PBE gives the (001) surface of YGaO3 (C2/m) (18.1 Å film) an ionization potential of 6.64 eV. PBE gives ordered Al₂As₀.₇₅P₀.₂₅Bi (R3m, #160) a density of 4.903 g/cm³, a mean distance to the nearest neighbour of 2.536 Å, a lattice constant a of 8.538 Å, a lattice constant c of 21.05 Å, a mean distance from As to its 4 nearest neighbours of 2.556 Å and a mean distance from P to its 4 nearest neighbours of 2.491 Å. Experimentally, AlCl3 (C2/m) has a volume of 22.09 Å³/atom (diffraction). PET-MAD-S 1.6+D3(BJ) (machine-learned potential) gives AlCl₃ (C2/m, #12) a volume of 22.1 Å³ per atom. PBE+D3(BJ) predicts that a two-dimensional crystal of ordered PtSSe₀.₅Te₀.₅ (P3m1, #156) (2 layers) has a computed band gap of 0.00 eV. PBE+D3(BJ) predicts that a neutral Mg monovacancy in Mg₂NCl (R-3m, #166) (28-atom cell, from the pure elements) (remark: doubtful: it includes the strain energy of another functional's geometry) has a formation energy of 5.00 eV. r2SCAN predicts that a Ti dopant on a Nb site in layered LiNbO₂ (12.5% Ti) has a lattice constant a of 2.903 Å, a lattice constant c of 10.35 Å, a mean distance from the doped site to its 6 nearest neighbours of 2.096 Å and a change in volume per atom of -0.634 %. r2SCAN gives a neutral In monovacancy (site 2 of 2) in InAl₂Sb₃ (P1, #1) (24-atom cell) a computed widest gap near the Fermi level of 0.933 eV and a computed gap between filled and empty levels of 0.000 eV. PBE+D3(BJ) gives a two-dimensional crystal of H₂CuSO₅ (P-1, #2) (2 layers) an ionization potential of 7.00 eV. PBE gives a two-dimensional crystal of GaS a lattice constant a of 3.642 Å and a height between the outermost atoms of 4.670 Å. MACE-MPA-0+D3(BJ) (machine-learned potential) predicts that HfSnS₂Se₂ (P2/m, #10) has a volume of 23.7 Å³ per atom. PBE predicts that MgMn₆Al₃As₃ (P-6m2, #187) has a formation energy of -0.20 eV per atom. PBEsol gives a (010)-oriented ordered CdS₀.₂₅Se₀.₂₅Te₀.₅ surface (Cm, #8) (11.0 Å film) an ionization potential of 5.43 eV. r2SCAN predicts that a Sn dopant on a Ge site in ThRu₂Ge₂ (I4/mmm, #139) (1 in 10) has a substitution energy of 1.07 eV. Experiment gives RbI (Fm-3m) a volume of 49.47 Å³/atom (diffraction). PBEsol gives CsCl-type RbI (Pm-3m) a volume of 41.2 Å³ per atom. SevenNet-0 (machine-learned potential) predicts that CuZnSe₂ (R3m, #160) (remark: without LO-TO splitting) has a highest zone-center phonon frequency of 191 cm⁻¹. PBE predicts that a (101)-oriented Ni₂B surface (I4/mcm, #140) (6.5 Å film) has a surface energy of 2.26 J/m². PBEsol gives a (001)-oriented ordered Hf₀.₂Ti₀.₈N surface (Immm, #71) (15.1 Å film) a mean distance to the nearest neighbour of 2.065 Å, a distance between the film's outermost nuclei of 13.58 Å and a shortest distance between two atoms of 1.988 Å. r2SCAN gives the (100) surface of Ti2SiGe (C2/m) (8.7 Å film) a density of states within about 0.2 eV of the Fermi level of 0.666 states/eV per atom. PBEsol gives an In dopant on a Si site in orthorhombic PtSi (Pnma, #62) (6.25% In) a density of states within about 0.4 eV of the Fermi level of 0.243 states/eV per atom. PBEsol predicts that ordered Cd₀.₇₅Zn₀.₂₅Te (P-43m, #215) has a computed widest gap near the Fermi level of 0.751 eV and a computed gap between filled and empty levels of 0.751 eV. PBE predicts that ordered In₀.₆Al₀.₄As₀.₄Sb₀.₆ (Imm2, #44) has a volume of 31.1 Å³ per atom. WC predicts that the (010) surface of Ga2Al2P3As (Cm) (7.8 Å film) (remark: doubtful: it includes the strain energy of another functional's geometry) has a surface energy of 0.80 J/m². PBE gives a neutral Ag vacancy in MgAg2Al (Fm-3m) (32-atom cell) a density of states within about 0.4 eV of the Fermi level of 0.247 states/eV per atom. PBEsol predicts that Ca₆As₃BrCl₂ (P31m, #157) has a formation energy of -1.62 eV per atom. PBEsol predicts that a (100)-oriented VReSi₄ surface (C2/m, #12) (15.3 Å film) has a density of states within about 0.2 eV of the Fermi level of 0.428 states/eV per atom. PBE+D3(BJ) predicts that a two-dimensional crystal of Bi₃Se₄ (R-3m, #166) (2 layers) has a mean distance to the nearest neighbour of 2.906 Å, a height between the outermost atoms of 22.44 Å and a mean spacing of the layers of 12.45 Å. PBEsol gives Mg4SiGe (P4/mmm) a computed gap between filled and empty levels of 0.000 eV. PBEsol gives an Au dopant on a Cu site in S-MgCuAl₂ (1 in 8) a substitution energy of -0.79 eV. PBEsol gives a (010)-oriented ordered Mg₀.₅Zn₀.₅O surface (C2/m, #12) (7.6 Å film) an electron affinity of 4.13 eV. PBE predicts that NaBiZrTiO₆ (Cm, #8) has a formation energy of -2.47 eV per atom. r2SCAN predicts that a (010)-oriented HfMoAs₄ surface (Cm, #8) (10.1 Å film) (remark: doubtful: it includes the strain energy of another functional's geometry) has a surface energy of 1.54 J/m². LDA gives a vanadium dopant on a Mo site in MoCrC₂ (P6₃/mmc, #194) (1 in 8) a density of states within about 0.4 eV of the Fermi level of 0.411 states/eV per atom.